At the MACE-MPA-0 (machine-learned potential) level, monoclinic Y4Si5Ge in C2/m (+0.5% [001] uniaxial strain) shows an elastic strain energy of 0.179 meV atom⁻¹ and a uniaxial stress σ (positive in tension) of 0.558 GPa.

At the HSE06 hybrid DFT level, orthorhombic AgNaMnTe2 in F222 shows a magnetic moment per atom of 0.00 Bohr magnetons per atom.

According to DD-RSH-CAM, orthorhombic N (elemental nitrogen) in Immm has a calculated min. direct gap of 15.12 eV. Experimentally, N2 (Pa-3) has an optical gap of 8.5 eV (film, 6 K, VUV absorption).

According to PET-OMat-S (machine-learned potential), rhombohedral Co2Pt5Pd3Si5 in R3m has a stiffness matrix element C11 of 144.8 GPa, a stiffness matrix element C12 of 131.9 GPa, a stiffness matrix element C13 of 144.4 GPa, a stiffness matrix element C33 of 197.2 GPa and a stiffness matrix element C44 of 69.65 GPa.

According to PET-OMat-S (machine-learned potential), tetragonal Hf2OsIn in P4/mmm has a stiffness matrix element C44 of 38.40 GPa, a ν_H of 0.349, a v_L (polycrystal) of 3.622 km/s, a transverse elastic wave velocity in the polycrystal of 1.745 km/s and a θ_D from the mean sound velocity of 215.6 K.

According to r2SCAN meta-GGA, monoclinic InGaO3 in C2/c has a conduction-band effective mass of 0.23 m₀.

According to GLLB-SC, monoclinic C2HgN2Se2 in C2/m has a calculated band-gap energy of 3.16 eV.

At the r2SCAN meta-GGA level, LiNbO3 in R3m shows an incompressibility of 137 GPa. Measurements on LiNbO3 (trigonal, R3c) find a bulk modulus of 114.9 GPa (single crystal, 293 K, Hill average of single-crystal constants, adiabatic, resonance).

At the DFT-LDA level, Co4Pd3Pt2 in C2/m shows a near-Fermi-level density of states (DOS, window half-width ≈ 0.2 eV) of 1.028 states/eV per atom, a spin polarisation near the Fermi level of -60.74 % and a maximum site-projected spin moment of 1.839 μ_B.

According to rVV10, tetragonal C4H12Cl2CuN20 in P4nc has an average volume per atom of 10.1 Å3/atom. Experiment gives it a volume of 10.27 Å³/atom (294 K, diffraction).

At the HSE06 hybrid DFT level, CoPt3Ni2Si3 in Imm2 (+0.5% uniaxial strain along [001]) shows an average volume per atom of 13.3 Å3/atom.

At the r2SCAN meta-GGA level, orthorhombic La2CuN3 in Immm ((100)-plane biaxial strain: +1.2%) shows a magnetic moment per atom of 0.06 Bohr magnetons per atom.

At the HSE06 hybrid DFT level, monoclinic VPtGe in P21/m shows a θ_D from the mean sound velocity of 358.3 K.

According to r2SCAN+D3(BJ), hcp krypton (at 1.5 gigapascals) has an average volume per atom of 37.2 Å3/atom.

According to TM, tetragonal LaLuP2 in P4/mmm (P2/m ordering, 67% unlike pairs) has a near-Fermi-level density of states (DOS, window half-width ≈ 0.4 eV) of 0.151 states/eV per atom.

According to HSE06 hybrid DFT, tetragonal Mo3Al4 in I4/mmm has a ΔE_f of -0.19 eV per atom.

At the r2SCAN meta-GGA level, tetragonal Ti4CoCu3 in I4mm ((001)-plane biaxial strain: -1.6%) shows a cell length a of 4.241 Å, a lattice constant c of 12.20 Å, a D_calc of 6.676 g/cm^3, a nearest-neighbor distance averaged over all atoms of 2.508 Å, a shortest center-to-vertex distance in the Co coordination polyhedron of 2.480 Å and a longest Co–X distance (X = first-shell neighbor) of 3.085 Å.

According to DFT (PBEsol), hexagonal Ba2Zn2GeSn in P-6m2 (uniaxial [0001] strain of +3%, laterally clamped) (remark: doubtful) has an elastic strain energy of 5.002 meV atom⁻¹.

At the r2SCAN meta-GGA level, YGaAl2N4 in C2/m (on the lattice of InGaAl2N4) shows a conduction-band effective mass of 0.46 m₀.

According to PET-MAD-S 1.6 (machine-learned potential), PbMo6C3Ge4 in R3m has a ΔE_f of 0.62 eV per atom.

At the DFT (PBEsol) level, tetragonal Cs5AuO2Te in P4/mmm shows an average volume per atom of 37.7 Å3/atom.

According to optB88-vdW, TaRhCu2Ni2 in Imm2 has a near-Fermi-level density of states (DOS, window half-width ≈ 0.2 eV) of 0.662 states/eV per atom.

At the HSE06 hybrid DFT level, monoclinic V7Ga2O6 in C2/m (remark: doubtful: it includes the strain energy of another functional's geometry) shows a ΔE_f of -1.60 eV per atom.

At the r2SCAN+D3(BJ) level, triclinic C18H14O2Se2 in P-1 ((001)-plane biaxial strain: +3%) (remark: doubtful) shows a conduction-band effective mass of 0.98 m₀.

At the DFT (PBEsol) level, tetragonal Fe5PtCoNi3 in P4mm ((001)-plane biaxial strain: -1.6%) shows an average volume per atom of 11.2 Å3/atom.

At the PET-MAD-S 1.6+D3(BJ) (machine-learned potential) level, rhombohedral Ti3PtS8 in R-3m shows an average volume per atom of 19.4 Å3/atom.

According to DFT (PBEsol), tetragonal Sn2CuTe2F2 in P-4m2 (remark: doubtful) has a near-Fermi-level density of states (DOS, window half-width ≈ 0.4 eV) of 0.391 states/eV per atom.

At the HSE12 level, orthorhombic NbPdSi in Pnma ((001)-plane biaxial strain: -1%) shows a calculated band-gap energy of 0.00 eV.

According to r2SCAN meta-GGA, rhombohedral SrTiH4 in R-3m (at 6 gigapascals) has a volume strain ε_V of -7.183 %.

At the DFT (PBEsol) level, CoPd3Au2Sn8 in Pm shows an average volume per atom of 20.9 Å3/atom.

According to DFT (PBEsol), Sc3Au2Ag in P4/mmm has an average volume per atom of 19.1 Å3/atom.

According to r2SCAN meta-GGA, D03 Ni3Sn has a ΔE_f of -0.07 eV per atom. Experimentally, Ni3Sn (MgCd3 type, P63/mmc) has a formation enthalpy of -24.6 kcal/mol (298 K).